Calculated properties

Compound & Symmetry & Case & measured & Functional & Remark & Result \\
\hline
monoclinic OsSbTe & P2$_{1}$/c & - & - & HSE06 & - & computed smallest valence-to-conduction band separation at the same k-point 1.78 eV \\
antiperovskite Mg$_{3}$AsN & Pm$\bar{3}$m & - & - & r²SCAN+rVV10 & - & density 3.64 g/cm3; signed distance to the hull of all other phases (positive above) -49 meV/atom; cohesive energy of the solid 3.58 eV per atom \\
trigonal Cs$_{2}$Li$_{3}$In$_{3}$O$_{7}$ & P31m & - & - & r2SCAN & - & density 5.84 g/cm3; cohesive energy of the solid 3.96 eV per atom \\
Tl2Cr3F9 & P1 & - & - & r²SCAN+U & - & magnetic moment 0.00 μB per atom \\
monoclinic SiPN$_{3}$ & P2$_{1}$ & - & - & r²SCAN+rVV10 & - & magnetic moment 0.00 μB per atom \\
U(BH4)4 & I422 & - & - & r²SCAN+rVV10 & the magnetic order is undecided & magnetic moment 0.10 μB per atom \\
tetragonal BaAl$_{2}$Te$_{4}$ & P4/nbm & - & - & HSE06 & - & computed smallest valence-to-conduction band separation at the same k-point 2.26 eV \\
hexagonal Hf$_{3}$Nb$_{2}$Ir$_{3}$ & P6$_{3}$/mcm & - & - & r2SCAN & - & magnetic moment 0.00 μB per atom \\
monoclinic K$_{2}$NiMnCl$_{6}$ & P2$_{1}$/m & - & - & r²SCAN+U+rVV10 & - & volume per atom 23.0 Å^3/atom \\
monoclinic BaSrPI & P2$_{1}$/m & - & - & r2SCAN & - & magnetic moment 0.00 μB per atom \\
tetragonal MgCuGe & P4/nmm & - & - & r2SCAN & - & rigidity modulus 41 GPa; E 105 GPa \\
triclinic LiFeCrVO$_{7}$ & P1 & - & - & r²SCAN+U & - & volume per atom 11.8 Å^3/atom \\
Cu3SbS4 & Pmn21 & - & Cu3SbS4 (I-42m): volume 19.55 Å³/atom (diffraction) & HSEsol & - & volume per atom 19.0 Å^3/atom \\
rhombohedral Sr$_{3}$CaHfO$_{6}$ & R$\bar{3}$c & compare: mixture & - & PBE & - & DFT-PBE atomic volume 15.54 Å^3/atom; GGA-PBE formation energy E$_{form}$ -2.998 eV per atom \\
YSiI & P-3m1 & - & - & r²SCAN+rVV10 & - & formation energy from the elements -1.17 eV per atom \\
LiBiTc2O6 & R-3 & - & - & r2SCAN & - & volume per atom 11.6 Å^3/atom \\
orthorhombic Tl$_{8}$Co$_{3}$Cl$_{14}$ & Ima2 & - & - & r²SCAN+U+rVV10 & - & largest site-resolved magnetic moment 2.57 μ_B; magnetic polarization J 0.00 T; energy change from FM to the most stable non-FM ordering -1 meV per magnetic atom \\
UPt2In7 & I4/mmm & - & - & r2SCAN & - & volume per atom 23.1 Å^3/atom \\
Tl3Cu3Nb2S8 & C2 & - & - & r²SCAN+rVV10 & - & density 5.45 g/cm3; signed distance to the hull of all other phases (positive above) -7 meV/atom; cohesive energy of the solid 4.35 eV per atom \\
orthorhombic LiAuS & Fddd & - & - & r2SCAN & - & energy released on O$_{2}$ uptake 4.84 eV per molecule; gravimetric O$_{2}$ uptake in the first step 13.6 % \\
orthorhombic CsAlSeI$_{2}$ & Immm & - & - & DD-r²SCANH with spin-orbit coupling & - & DD-r2SCANH minimum direct gap minus fundamental gap 0.00 eV \\
orthorhombic MoRuSi & Pnma & - & - & r2SCAN & - & magnetic moment 0.00 μB per atom \\
scheelite-type NaCeMo$_{2}$O$_{8}$ & I$\bar{4}$ & - & - & r2SCAN & - & largest site-resolved magnetic moment 0.94 μ_B; magnetic polarization J 0.07 T; energy change from FM to the most stable non-FM ordering 0.0 meV per magnetic atom \\
hexagonal RbBrCl$_{2}$ & P6$_{2}$22 & - & - & r2SCAN & - & magnetic moment 0.00 μB per atom \\
monoclinic NaCu$_{2}$InI$_{6}$ & Cm & - & - & r2SCAN & - & formation energy from the elements -0.59 eV per atom \\
cubic Mn$_{2}$Ni$_{6}$H & Fm$\bar{3}$m & transition: Curie & - & r²SCAN linear response & - & Weiss constant θ from linear-response J$_{ij}$ 1643 K; magnon bandwidth from linear-response theory 211 meV \\
HgBrCl & Cmc21 & - & - & HSE06 & - & computed smallest valence-to-conduction band separation at the same k-point 3.70 eV \\
tetragonal CeOs$_{4}$B$_{4}$ & P4$_{2}$/nmc & - & - & r2SCAN & - & bulk modulus B 292 GPa \\
orthorhombic Tl$_{2}$Be$_{3}$S$_{4}$ & Ibam & - & - & r2SCAN & - & density 5.37 g/cm3; signed distance to the hull of all other phases (positive above) 66 meV/atom; cohesive energy of the solid 3.94 eV per atom \\
monoclinic Na$_{2}$MoO$_{4}$ & Pc & - & Na2MoO4 (Fd-3m): formation enthalpy -364 kcal/mol (298 K) & r2SCAN & - & formation energy from the elements -2.17 eV per atom \\
TaReTe2 & P-6 & - & - & r²SCAN+rVV10 & - & formation energy from the elements -0.20 eV per atom \\
Ca3Gd2Nb5N10 & R-3m & - & - & r2SCAN & - & formation energy from the elements -1.42 eV per atom \\